First-principles data

According to r²SCAN+rVV10, Cs1 Pt2 Te3 (space group R-3m) has a bulk modulus of 27 GPa.

At the r²SCAN+U+rVV10 level, Ba1 Cu3 O4 (space group Cmmm) shows a bulk modulus of 92 GPa.

According to r²SCAN+U, perovskite calcium titanate (space group Pnma) has a bulk modulus of 190 GPa. When CaTiO3 (Pnma) is measured, the bulk modulus is 171 GPa (GdFeO3-type perovskite, isothermal, from high-pressure compression).

According to r²SCAN+rVV10, Ag1 Al2 Na1 O4 (space group Pc) has a bulk modulus of 109 GPa.

At the r²SCAN level, alpha-MoO3 (space group Pnma) shows a bulk modulus of 42 GPa.

According to r²SCAN+rVV10, Cs1 Ta8 Te12 (space group P-1) has a bulk modulus of 32 GPa.

At the r²SCAN+rVV10 level, Ga3 Na1 Te5 (space group P2_13) shows a bulk modulus of 33 GPa. As measured, Ga3 Na1 Te5 (filled beta-Mn type, Ga3 Na1 Te5 type, R32) has a bulk modulus of 20.4 GPa (ceramic, 298 K, ultrasonic).

At the GGA-PBEsol level, Au1 Ba1 In2 K1 Pt3 Tl2 (space group Pm) shows a bulk modulus of 71 GPa.

According to r²SCAN, Ga2 La6 Pd1 (space group P-62m) has a bulk modulus of 49 GPa.

According to r²SCAN, N4 O4 Si5 (space group Pca2_1) has a bulk modulus of 150 GPa.

According to r²SCAN, N2 V3 (space group R-3c) has a bulk modulus of 300 GPa.

According to r²SCAN, Al6 Be2 Os3 Y1 (space group P6/mmm) has a bulk modulus of 159 GPa.

According to r²SCAN, Co9 Ge2 Zn1 (space group P6_3/mmc) has a bulk modulus of 182 GPa.

According to r²SCAN, Cs2 F5 Gd1 H1 Na1 (space group I4mm) has a bulk modulus of 33 GPa.

At the r²SCAN level, Pd1 Pt1 Se2 (space group P4_2/m) shows a bulk modulus of 114 GPa.

According to r²SCAN+rVV10, Cl1 Gd1 Pd15 Se31 (space group P1) has a bulk modulus of 41 GPa.

According to r²SCAN, B1 O3 Sb1 (space group P2_1/c) has a bulk modulus of 23 GPa.

At the r²SCAN level, Lu2O2(CO3) (lutetium oxycarbonate) (space group Cmcm) shows a bulk modulus of 151 GPa.

According to r²SCAN, TiMo2In2C2 (space group P63/mmc) has a bulk modulus of 166 GPa.

At the r²SCAN+rVV10 level, Rb2ScCuP2 (space group P-4m2) shows a bulk modulus of 33 GPa.

At the r²SCAN+rVV10 level, Pb9TiO11 (space group P4) shows a bulk modulus of 34 GPa.

At the r²SCAN level, Al3 Fe3 Si2 (space group P1) shows a bulk modulus of 151 GPa.

At the r²SCAN+rVV10 level, Rb2CO3 (rubidium carbonate) (space group P2_1/c) shows a bulk modulus of 31 GPa.

At the r²SCAN+U level, FeCr2O4 (iron chromite) (space group Cmcm) shows a bulk modulus of 210 GPa. When FeCr2O4 (chromite, Fd-3m) is measured, the bulk modulus is 197 GPa.

According to r²SCAN+rVV10, SnNbO4 (space group Cmmm) has a bulk modulus of 225 GPa.

According to LDA, Ga3 O20 Sb3 Sn4 (space group Cmm2) has a bulk modulus of 213 GPa.

According to r²SCAN, Br1 Dy1 O1 (space group P4/nmm) has a bulk modulus of 31 GPa.

At the r²SCAN level, Y7HfN8 (space group Fm-3m) shows a bulk modulus of 184 GPa.

According to GGA-PBEsol, Hf3 N6 V2 (space group R-3m) has a bulk modulus of 239 GPa.

At the r²SCAN level, Ru2 V1 (space group Pnma) shows a bulk modulus of 285 GPa.

At the r²SCAN level, Au3 Ca8 Si12 (space group Amm2) shows a bulk modulus of 70 GPa.

According to r²SCAN, Ta2Mo16H3Te24 (space group P-1) has a bulk modulus of 38 GPa.